| compound | space group | case | functional | remark | computed band gap Eg [eV] | measured |
|---|---|---|---|---|---|---|
| Lu3ScGe4 | Cm | - | HSE06 | - | 0.0 | - |
| monoclinic Nb12WO33 | - | (100)-plane biaxial strain: +1% | HSE06 | - | 3.5 | - |
| RbErS2 | R-3m | +1% [1-100] uniaxial strain | HSE06 | doubtful: the k-points may have missed a band edge, or a crossing of bands | 3.2 | - |
| cesium sodium scandium chloride double perovskite | - | (001)-plane biaxial strain: -1% | HSE06 | - | 5.5 | - |
| TaNbAl6 | Amm2 | - | HSE06 | - | 0.0 | - |
| CsRbLa2O4 | P-6m2 | - | DD-RSH-CAM | - | 5.6 | - |
| Mg2Zn5Se2Te5 | R3m | - | HSE06 | - | 1.5 | - |
| MgAs2O6 | P-31m | - | HSE06 | - | 5.4 | - |
| Fe4PdPtB4 | P4/m | spin-unpolarized | r²SCAN-L | - | 0.0 | - |
| barium hexafluoronickelate(IV) (BaNiF6) | R-3m | +4.5% (0001) biaxial strain, out-of-plane dimension fixed | DD-r²SCANH | - | 6.3 | - |
| RhCo5 | P-62m | - | HSE12 | doubtful: it relaxed to a cell whose proportions differ from the given one's by over 8% | 0.0 | - |
| Lu2CCl2 | R-3m | at 1 GPa | B1WC | - | 1.8 | - |
| zirconium ditelluride (ZrTe2) | Pa-3 | - | HSE06+D3(BJ) | - | 0.0 | - |
| FePd4In5 | P4/mmm | - | r2SCAN | - | 0.0 | - |
| WRe2S2Se2Te2 | P3m1 | - | LDA | - | 0.0 | - |
| Ta2Ge3 | C2/m | - | BEEF-vdW | - | 0.0 | - |
| ZnGa2SnO6 | R3 | +2% [11-20] uniaxial strain | HSE06 | - | 3.6 | - |
| CdHg2ZnTe4 | R3m | - | GW (G0W0 from r²SCAN) | - | 0.7 | - |
| Mg2RhAl3 | R-3m | at a pressure of 15 GPa | PBEsol+DMFT | - | 0.0 | - |
| Cs2Zn2AsP | P-6m2 | - | HSE06 | - | 1.0 | - |
| zinc-blende CdSe | F-43m | - | WC | - | 0.4 | band gap = 1.7 eV (sphalerite, 300 K, direct) |
| Cu9AuSn2 | P4/mmm | in the Pd9AuSn2 lattice | r2SCAN | - | 0.0 | - |
| AuBSe2 | I-42d | - | r2SCAN | - | 0.9 | - |
| mercuric bromide (HgBr2) | Cmc21 | at a pressure of 4.5 GPa | HSE06@PBE | - | 2.6 | HgBr2 (Cmc21) at ambient pressure: band gap = 3.5 eV (end member of Hg(Br,I)2 series) |
| Ba2UZnO6 | Fm-3m | (001)-plane biaxial strain: +1.5% | HISS | - | 4.5 | - |
| InAl5As4P2 | P3m1 | at a pressure of 4 GPa | HSE06 | - | 2.2 | - |
| BaMgPb | P4/nmm | - | N12 | - | 0.0 | - |
| tungsten disulfide (WS2) | P-6m2 | at a pressure of 0.5 GPa | DSH | - | 1.8 | WS2 (P-6m2): optical gap = 1.97 eV (film, 1 layer, optical absorption edge) |
| Cu2SnSiH12 | P-1 | - | HSE06 | - | 0.0 | - |
| niobium monosulfide (NbS) | P-6m2 | +0.75% [1-100] uniaxial strain | SCAN+rVV10 | - | 0.0 | - |
| MgTe2O5 | C2/c | - | HSE06 | - | 3.6 | - |
| SrY2F8 | P4/mmm | - | HSE06 | - | 8.9 | - |